Q: What does PBEsol give for Cu2CdHfSe4 in I-42m (-0.5% uniaxial strain along [001])?
A: The E_strained − E_unstrained is 0.086 meV per atom and the tension-positive uniaxial stress is -0.164 GPa.

Q: What does QSGW give for ordered Ge0.5Si0.5O2 in I4_1md, No. 109 (+3% biaxial strain in the (001) plane)?
A: The calculated electronic band gap is 6.8 eV.

Q: What does HSE06 give for the magnesium manganese mercury telluride MgMn3Hg2Te6 in C2, No. 5?
A: The mean distance between the manganese site and the 4 closest atoms is 2.770 Å.

Q: What does PBEsol give for Mg5Sn3 in P4/mmm?
A: The V/N is 23 Å³/atom.

Q: What does PBEsol give for LaMg5 in F-43m?
A: The Poisson's ratio from the Hill-averaged bulk and shear moduli is 0.310, the longitudinal acoustic velocity (polycrystalline average) is 4.521 km s⁻¹, the polycrystalline transverse sound velocity is 2.370 km s⁻¹ and the Debye temperature Θ_D from the average sound velocity is 268.2 K.

Q: What does PBEsol give for the chromium nickel fluoride CrNiF6 in R-3, No. 148 (-2% biaxial strain in the (0001) plane)?
A: The V/N is 11 Å³/atom.

Task: estimate the vdW-DF-C09 result for the sodium scandium tin oxide NaScSn2O6 in R3, No. 146.
Answer: ΔH_f -2.3 eV per atom

Q: What does RPA@r2SCAN give for MoC in P63/mmc?
A: The ΔH_f is 0.1 eV per atom.
In the lab, MoC (phase not stated) shows a formation enthalpy of -2 kcal/mol (298 K).

Task: estimate the HSE06 result for Ru2FeAl intermetallic in Fm-3m, No. 225 (spins up-up-down-down) (remark: doubtful).
Answer: relative energy ΔE (FM start = 0) 73.44 meV per Fe atom

Q: What does PBEsol give for ordered PbS0.25Se0.25Te0.5 in C2, No. 5 (remark: doubtful: the gap is so narrow that the bands may be inverted)?
A: The hole effective mass (harmonic mean over directions) is 0.096 mₑ.

Task: estimate the r2SCAN+D3(BJ) result for C20H16Br2 in P-1 (+1.6% biaxial strain in the (001) plane).
Answer: calculated E_g^dir 3.418 eV

Q: What does GW (G₀W₀@r2SCAN) give for S in P21/c (at 6 GPa)?
A: The calculated electronic band gap is 2.8 eV.
In experiments on S (Fddd) at ambient pressure, the band gap is 2.65 eV (direct).

Q: What does HSE06+D3 give for C14H18Au2Cl4N2 in C2/m?
A: The cell length a is 17.63 Å, the b is 6.796 Å, the unit cell dimension c is 8.139 Å, the mass density is 2.719 g cm⁻³, the average distance from each atom to its closest neighbor is 1.300 Å and the lattice angle β of the conventional cell is 110.0 °.
In the lab, it shows a = 17.773, b = 6.84, c = 8.373 Å (single crystal, 298 K, single-crystal X-ray diffraction, on the paper's own axes).

Q: What does LDA (VWN) give for YCuSi in P4/nmm (at 1.5 GPa)?
A: The electronic DOS in a window of about ±0.2 eV centered on the Fermi energy is 0.388 states/eV per atom.

Task: estimate the SOGGA result for the lead indium oxide Pb2In2O5 in Immm, No. 71.
Answer: ΔH_f -0.9 eV per atom

Q: What does r2SCAN-L give for ordered Mn8Si0.5Ge0.5 in C2/m, No. 12?
A: The electronic DOS in a window of about ±0.4 eV centered on the Fermi energy is 1.230 states/eV per atom.

Task: estimate the rev-vdW-DF2 result for Mo3S5Se in P3m1, No. 156.
Answer: ΔH_f -1.0 eV per atom

Task: estimate the B3LYP result for AcLaBa2O4I2 in Amm2, No. 38.
Answer: calculated electronic band gap 5.0 eV

Q: What does HSE06 give for WC-type MoP?
A: The calculated electronic band gap is 0.0 eV.
As measured, MoP (P-6m2) has a band gap of 0 eV (a metal, no gap).

Task: estimate the PBEsol result for Nb11W in Immm (at 10 GPa).
Answer: electronic DOS in a window of about ±0.4 eV centered on the Fermi energy 1.236 states/eV per atom

Task: estimate the r2SCAN result for GaIn4B2P7 in Imm2, No. 44.
Answer: cell length a 3.814 Å, b 27.26 Å, unit cell dimension c 5.455 Å, mass density 4.494 g cm⁻³, average distance from each atom to its closest neighbor 2.259 Å and shortest B–X distance (X in the first shell) 1.977 Å

Task: estimate the PBEsol result for the cadmium yttrium oxide Cd3Y2O6 in R3m, No. 160.
Answer: average electron effective mass 0.23 mₑ

Q: What does rev-vdW-DF2 give for GeAsS3 in C2/m (remark: doubtful)?
A: The optical constant k at λ = 589 nm is 0.889.

Task: estimate the r2SCAN result for Pd2In3 in P-3m1 (-2% biaxial strain in the (10-10) plane).
Answer: unit cell dimension c 5.458 Å, mass density 9.416 g cm⁻³, average distance from each atom to its closest neighbor 2.712 Å, shortest Pd–X distance (X in the first shell) 2.705 Å, d_max from Pd to its first coordination shell 3.165 Å and ε_⊥ (normal to the (10-10) plane) 2.030 %
In the lab, unstrained Pd2In3 (P-3m1) shows a = 4.537, c = 5.508 Å.